DFT results

| Formula | Space group | System | Theory | Remark | Result | measured |
|---|---|---|---|---|---|---|
| InCuS2 | R-3m | - | r2SCAN | - | CBM effective mass 0.37 mₑ | InCuS2 (I-42d): electron mass 0.16 m_e |
| Co5NiCu4 | P3m1 | - | HSEsol | - | cell volume per atom 11.2 Å³ per atom | - |
| Co2AlGa2 | P-3m1 | on the lattice of Co2AlSi2 | HSE06 | - | elastic constant C33 590.4 GPa; elastic constant C44 68.97 GPa; Poisson's ratio (Voigt–Reuss–Hill average) 0.329; polycrystalline longitudinal elastic wave velocity vl 6.876 km/s; vt (polycrystal) 3.475 km/s; elastic Debye temperature θD 508.6 K | - |
| SrMg3PbN4 | Cm | +3% strain applied along the [001] axis | CAM-B3LYP | - | theoretical Eg 4.39 eV | - |
| In2F3 | C2/m | - | WC | - | theoretical Eg 1.33 eV | - |
| MgPb3Se2Te2 | Cmmm | - | optB88-vdW | - | directional harmonic mean hole mass ⟨1/mh*⟩⁻¹ 0.123 mₑ | - |
| PdIn2F5 | P4/mmm | (001) plane strained biaxially by +2% | PBEsol+DMFT | - | largest lasting magnetic moment of any d shell in the paramagnetic regime 1.655 Bohr magnetons; largest instantaneous d-electron local moment 1.737 Bohr magnetons | - |
| Ti3VAl2N2 | P-6m2 | - | PBEsol+DMFT | - | largest lasting magnetic moment of any d shell in the paramagnetic regime 0.316 Bohr magnetons; largest instantaneous d-electron local moment 1.870 Bohr magnetons; quasiparticle mass enhancement 1.260 | - |
| Ba2Sr4N3H3 | C2/m | +1.5% biaxial strain in the (010) plane, other dimensions held | r²SCAN+rVV10 | doubtful | directional harmonic mean hole mass ⟨1/mh*⟩⁻¹ 2.026 mₑ | - |
| Ba2Lu2O5 | P4/mmm | under 20 GPa | SCAN | - | cell volume per atom 14.7 Å³ per atom | - |
| LaPdAl | C2/m | - | OFR2 | - | electronic density of states near the Fermi level (within about 0.2 eV) 0.522 states/eV per atom | - |
| ordered W0.5Mo0.5Co | P4/mmm | - | MS2 | - | cell volume per atom 12.7 Å³ per atom | - |
| H4CrO2Cl2 | C2/m | ferromagnetic alignment | LDA | - | magnetic moment per atom 0.44 μB/atom | - |
| RuCu3Al6 | P3m1 | - | HSEsol | - | cell volume per atom 14.7 Å³ per atom | - |
| SrTiH4 | R-3m | under 6 GPa | PBEsol | - | electronic density of states near the Fermi level (within about 0.2 eV) 0.334 states/eV per atom | - |
| Hf3Zr2MnGaSb2 | Amm2 | spins ferromagnetic | r2SCAN | - | electronic density of states near the Fermi level (within about 0.4 eV) 0.495 states/eV per atom; spin polarization near the Fermi level 9.35 %; largest on-site spin moment 4.207 Bohr magnetons | - |